DFT results

PBE predicts that VZrSi [P4/nmm, #129] has a cell volume per atom of 16.4 A^3/atom. Experiment gives it a volume of 16.41 Å³/atom (diffraction).
r2SCAN predicts that WZr [Cmmm, #65] has a cell volume per atom of 18.5 A^3/atom.
Buckingham (force field) predicts that TiO2-II [Pbcn] (+1% biaxial strain in the (010) plane) has a cell volume per atom of 10.1 A^3/atom. In experiments on unstrained TiO2 (P42/mnm), the volume is 10.41 Å³/atom (diffraction).
PBE predicts that SiGe [I-4m2] has a cell volume per atom of 17.2 A^3/atom.
r2SCAN gives Ba2LaRuO6 [C2/m] a cell volume per atom of 15.7 A^3/atom. Experiment gives Ba2LaRuO6 (P-1) a volume of 15.59 Å³/atom (diffraction).
EAM (force field) gives TaTi [Pm-3m, #221] a cell volume per atom of 17.8 A^3/atom.
PBE predicts that Ge$_3$Si$_5$C$_4$ [Pm, #6] (biaxially strained by -1.2% in the (100) plane) has a cell volume per atom of 13.6 A^3/atom.
GFN1-xTB (tight binding) gives W3ReS6Se2 [P3m1] (remark: doubtful: it relaxed to a cell whose proportions differ from the given one's by over 8%) a cell volume per atom of 17.5 A^3/atom.
SCAN predicts that CdTaO3 [Pm-3m] has a cell volume per atom of 12.6 A^3/atom.
PBEsol predicts that half-Heusler NiErSb [F-43m, #216] (biaxially strained by -2.25% in the (001) plane) has a cell volume per atom of 19.7 A^3/atom. In experiments on unstrained NiErSb (F-43m), the volume is 20.55 Å³/atom (diffraction).
GFN1-xTB (tight binding) gives InAs (biaxially strained by +1% in the (110) plane) a cell volume per atom of 28.4 A^3/atom. When unstrained InAs (F-43m) is measured, the volume is 27.79 Å³/atom (diffraction).
PET-OMat-S (machine-learned potential) gives TiZrSi$_2$ [P2$_1$/m, #11] (biaxially strained by -1% in the (100) plane) a cell volume per atom of 16.2 A^3/atom.
r2SCAN gives LiF a cell volume per atom of 7.9 A^3/atom. When it is measured, the volume is 8.17 Å³/atom (diffraction).
SevenNet-l3i5 (machine-learned potential) gives Rb$_3$As$_5$O$_9$ [P31m, #157] a cell volume per atom of 22.0 A^3/atom.
GFN1-xTB (tight binding) gives willemite-II Si$_3$N$_4$ [I-43d, #220] (P = 10 GPa) a cell volume per atom of 10.0 A^3/atom. Experiment gives Si3N4 (P63/m) at ambient pressure a volume of 10.39 Å³/atom (200 K, diffraction).
MACE-MPA-0 (machine-learned potential) predicts that Fe$_2$LuO$_4$ [C2/m, #12] has a cell volume per atom of 13.1 A^3/atom. Measurements on Fe2LuO4 (R-3m) find a volume of 12.34 Å³/atom (diffraction).